DFT results

Formula & Symmetry & Case & Theory & Remark & Result & measured \\
\hline
tetragonal Li₂PbOs₂O₇ & I4/mmm, No. 139 & - & r²SCAN linear response, Monte Carlo & - & AFM transition temperature T_N from linear-response Jij 574 K & - \\
rhombohedral Rb₂NaAu₃As₂ & R3̄m, No. 166 & - & HSE & - & calculated Eg 1.28 eV & - \\
orthorhombic HgAu₂SnSe₄ & I222, No. 23 & - & r²SCAN+rVV10 & - & net magnetic moment μ 0.00 μ_B/atom & - \\
cubic SmMgZn₂ & Fm3̄m, No. 225 & - & PBEsol with Hubbard-I f levels & - & DFT+Hubbard-I bandgap, when zero or bounded by a 4f state 0.0 eV & - \\
orthorhombic BiIrSe₂S & Pnma, No. 62 & - & r²SCAN+rVV10 & - & heat of formation -0.42 eV atom⁻¹ & - \\
triclinic Si₂Te₃I₂ & P1̄, No. 2 & - & r²SCAN+D4 & - & volume 38.2 A^3/atom & - \\
monoclinic LaOsO₄ & P2/c, No. 13 & - & r²SCAN & - & max. atomic moment 1.11 μB; saturation magnetic polarisation Js 0.00 T; FM stabilisation energy against the most favourable competing order -222 meV per magnetic atom & - \\
tetragonal LiMn₃P₂ & P4̄m2, No. 115 & - & r²SCAN & - & volume 15.6 A^3/atom & - \\
NaSbF6 & R-3 & compare: elements & RPBE & - & V0 (RPBE) 20.11 A^3/atom; ΔEf (RPBE) -2.448 eV atom⁻¹ & NaSbF6 (Fm-3m): volume = 17.13 Å³/atom (diffraction), formation enthalpy = -2060 kJ/mol (298 K) \\
orthorhombic NaCeTi₂O₆ & Pmc2₁, No. 26 & - & GGA-PBE & - & volume 11.7 A^3/atom & - \\
orthorhombic Eu₃Pd₄Si₄ & Immm, No. 71 & - & r²SCAN & - & volume 19.9 A^3/atom & - \\
trigonal rubidium hexafluorozirconate (Rb₂ZrF₆) & P3̄m1, No. 164 & - & r²SCAN+U & - & net magnetic moment μ 0.00 μ_B/atom & - \\
KCa2In & Fm-3m & - & r²SCAN & - & heat of formation -0.22 eV atom⁻¹ & - \\
trigonal Cs₂Au₃As₂ & P3̄m1, No. 164 & - & r²SCAN+rVV10 & - & modulus of rigidity 5 GPa; Young's modulus 14 GPa & - \\
YSc4Si3 & Cmcm & - & GGA-PBE & - & heat of formation -0.76 eV atom⁻¹ & - \\
tetragonal Ra₂CuTeO₆ & I4/mmm, No. 139 & - & r²SCAN & - & max. atomic moment 0.64 μB; saturation magnetic polarisation Js 0.00 T; FM stabilisation energy against the most favourable competing order -35 meV per magnetic atom & - \\
tetragonal Sr₂CrRuO₆ & I4/m, No. 87 & - & r²SCAN & - & ρ 6.02 g/cm^3; energy relative to competing phases -48 meV atom⁻¹; E_coh 5.47 eV atom⁻¹ & - \\
monoclinic Be₂Fe(PO₄)₂ & C2, No. 5 & - & r²SCAN+U & - & volume 10.5 A^3/atom & - \\
tetragonal LuBi₂O₄Cl & P4/mmm, No. 123 & - & GGA-PBE & - & ρ 8.47 g/cm^3; energy relative to competing phases -41 meV atom⁻¹; E_coh 4.89 eV atom⁻¹ & - \\
monoclinic NaNi₂O₃ & P2/m, No. 10 & - & r²SCAN+U & - & ρ 5.51 g/cm^3; energy relative to competing phases 124 meV atom⁻¹; DOS(EF) 0.39 per eV per atom & - \\
tetragonal Nd₂AlO₃N & I4mm, No. 107 & - & HSE & 4f levels left out & calculated Eg 2.05 eV & - \\
anti-Ruddlesden–Popper Ca₄Bi₂O & - & - & HSE & - & calculated min. direct gap 1.76 eV & - \\
MnRhPdSb & F-43m & - & r²SCAN & - & max. atomic moment 4.12 μB; saturation magnetic polarisation Js 0.80 T; magnitude of the spin polarization at the Fermi level 6 %; FM stabilisation energy against the most favourable competing order 26 meV per magnetic atom & - \\
Na7Ni3O10 & C2/m & - & r²SCAN+U & - & max. atomic moment 0.40 μB; saturation magnetic polarisation Js 0.06 T; magnitude of the spin polarization at the Fermi level 100 %; FM stabilisation energy against the most favourable competing order 22 meV per magnetic atom & - \\